Calculated properties

r²SCAN gives intermetallic CoAl$_6$(110) [Immm] (11.3 Å thin film) a WF of 4.28 eV.
HSE06@PBE predicts that the (11-20) surface of MgZnSSe [P3m1] (10.0 Å film) has a calculated min. direct gap of 3.492 eV.
r²SCAN predicts that a Zn atom occupying a Cu lattice site (Zn$_{\mathrm{Cu}}$) in NiAs-type SnCu [P6$_3$/mmc] (1 out of 16) (remark: doubtful: it includes the strain energy of another functional's geometry) has a ΔE$_{sub}$ of 0.25 eV.
When VFeSb (F-43m) is measured, a = 5.82 Å (powder). GGA-PBEsol gives the vanadium iron antimonide VFeSb [F$\bar{4}$3m] a cell length a of 5.727 Å, a crystallographic density D$_x$ of 8.081 g/cm3, a mean distance to the closest neighbouring atom of 2.480 Å and a separation of the closest pair of atoms of 2.480 Å.
GGA-PBE predicts that a (110) slab of cesium molybdenum thallium fluoride Cs$_2$MoTlF$_6$ [Fm$\bar{3}$m] (13.5 Å thin film) has an E$_{surf}$ of 0.18 J m-2.
DFT-LDA gives a neutral O-site vacancy (V$_{\mathrm{O}}$) (site 2 of 4) in niobium titanium oxide NbTi$_3$O$_8$ [P2/m] (24-site supercell, all Δμ = 0 relative to the elemental phases) (remark: doubtful: it includes the strain energy of another functional's geometry) a defect formation energy of 5.90 eV.
GGA-PBE gives the gold indium telluride AuInTe$_2$ [P3m1] (remark: doubtful) an avg. Fermi velocity v$_F$ of 3.091 10⁵ m/s.
GGA-PBE predicts that β-MoB(001) (4.6 Å thin film) (remark: doubtful: it includes the strain energy of another functional's geometry) has an E$_{surf}$ of 3.42 J m-2.
DFT-LDA gives a two-dimensional (2D) nanosheet of SiSSe [P3m1] (2 ML) a directional harmonic mean hole mass ⟨1/m$_h$*⟩⁻¹ of 0.381 m_0.
PBE+D3(BJ) gives a Cl atom occupying a S lattice site (Cl$_{\mathrm{S}}$) in Pt$_3$SSe$_5$ [P3m1] (1 out of 4) a density of states within about 0.4 eV of the Fermi energy of 0.289 states/eV per atom.
GGA-PBE gives intermetallic Sc$_2$ZnPb [P4/mmm] (remark: doubtful: it includes the strain energy of another functional's geometry) an enthalpy of formation of -0.33 eV atom⁻¹.
GGA-PBEsol gives a (001) slab of zirconium titanium oxide ZrTiO$_4$ [I4$_1$/a] (7.8 Å thin film) a valence band maximum below the vacuum level of 7.42 eV.
As measured, bulk InN (P63mc) has a band gap of 0.7 eV (photoluminescence). r²SCAN+D3(BJ) predicts that a (11$\bar{2}$0) slab of indium nitride InN (7.1 Å thin film) has a calculated band gap of 0.69 eV.
r²SCAN predicts that a neutral Al-site vacancy (V$_{\mathrm{Al}}$) in indium gallium aluminum nitride In$_2$GaAlN$_4$ [P3m1] (32-site supercell, all Δμ = 0 relative to the elemental phases) has a defect formation energy of 8.40 eV.
GGA-PBEsol gives intermetallic Fe$_2$PtNi(110) [Pmmm] (4.2 Å thin film) a mean distance to the closest neighbouring atom of 2.434 Å, a vertical distance between the film's topmost and bottommost nuclei of 2.154 Å and a separation of the closest pair of atoms of 2.393 Å.
GGA-PBEsol gives Sr$_2$CN$_2$Cl$_2$(100) [C2/m] (14.3 Å thin film) a calculated band gap of 3.50 eV.
PBEsol+D3(BJ) gives a neutral Se-site vacancy (V$_{\mathrm{Se}}$) (site 5 of 5) in Sn$_3$SSe$_5$ [P3m1] (36 atoms per supercell) a calculated HOMO-LUMO gap of 0.133 eV.
LAK gives a W atom occupying a Ta lattice site (W$_{\mathrm{Ta}}$) in rock-salt TaC [Fm$\bar{3}$m] (1 out of 16) a density of states within about 0.4 eV of the Fermi energy of 0.283 states/eV per atom.
r²SCAN gives As$_2$Se$_3$ [P2$_1$/c] a directional harmonic mean hole mass ⟨1/m$_h$*⟩⁻¹ of 0.479 m_0.
r²SCAN predicts that Ga2AsBr [Pmn21] has a highest phonon frequency at q = 0 for the cell used in the calculation of 301.1 cm⁻¹.
HSE06@PBE gives Te$_2$GeO$_6$ [P2$_1$/c] a calculated min. direct gap of 5.443 eV.
GGA-PBE gives Hf at a substitutional site (Hf$_{\mathrm{Ti}}$) in Ti [Fm$\bar{3}$m] (1 out of 27) a ΔE$_{sub}$ of 0.21 eV.
PBE+D3(BJ) predicts that a sheet of BiSbSe3 has a m$_e$* of 0.12 m_0.
GGA-PBEsol gives an In atom occupying a Ge lattice site (In$_{\mathrm{Ge}}$) in tetragonal GeO$_2$ (12.5% In-doped) a calculated HOMO-LUMO gap of 0.000 eV.
PBE+D3(BJ) gives Bi2Sb2TeS5 [Cm] a m$_e$* of 0.61 m_0.
GGA-PBEsol predicts that the (10-10) surface of 1T-NiTe2 [P-3m1] (13.3 Å film) has a density of states within about 0.2 eV of the Fermi energy of 0.568 states/eV per atom.
r²SCAN gives intermetallic Mg$_3$Cu$_2$Ag$_3$ [C222] (remark: doubtful: it includes the strain energy of another functional's geometry) a ΔE$_{mix}$ vs. C222 Mg$_3$Cu$_5$ and C222 Mg$_3$Ag$_5$ of 27.45 meV/atom.
PBE+D3(BJ) gives Ag$_3$PS$_4$(100) [Pmn2$_1$] (7.5 Å thin film) (remark: doubtful: it includes the strain energy of another functional's geometry) an E$_{surf}$ of 0.46 J m-2.
GGA-PBE gives a two-dimensional (2D) nanosheet of VOCl a cell length a of 3.346 Å, a b of 3.779 Å, a mean distance to the closest neighbouring atom of 2.095 Å, a distance between the outermost atomic planes of 5.160 Å and an avg. distance from V to its 4 NNs of 2.036 Å.
GGA-PBE gives the (010) surface of TiIrO4 [Cmmm] (6.5 Å film) a WF of 6.06 eV.
As measured, GeSe (Pnma) has an electron affinity of 4.27 eV (ionisation energy less the band gap). HSE06@PBE gives a two-dimensional (2D) nanosheet of α-GeSe [Pnma] (2 ML) a conduction band minimum below the vacuum level of 3.32 eV.
HSE03 predicts that the scandium zinc aluminum oxide ScZnAlO$_4$ [R3m] (at a (0001) biaxial strain of -3%, indices referred to the ordered structure's axes) has a calculated widest DOS gap near the Fermi level E$_F$ of 4.836 eV and a calculated HOMO-LUMO gap of 4.836 eV.